Crystal  Space group  Theory  Formation enthalpy [eV atom⁻¹]  observed
AgCu2AsS4  Pmn21  HSE06  -0.3  -
MgInAlS4  P3m1  r2SCAN+rVV10  -1.2  -
Hg4In5Te  C2/m  r2SCAN  -0.1  -
Co2Al5  P63/mmc  r2SCAN  -0.4  formation enthalpy -70 kcal/mol (298 K)
Ca6PbO8  Fm-3m  r2SCAN  -2.8  -
Ba4UN4  C2/m  r2SCAN  -1.0  -
monoclinic copper germanium sulphide  Cc  HSE06  -0.4  formation enthalpy -213.7 kJ/mol (298 K, EMF with Cu4RbCl3I2 solid electrolyte)
Ce6VO12  R-3  r2SCAN  -3.6  -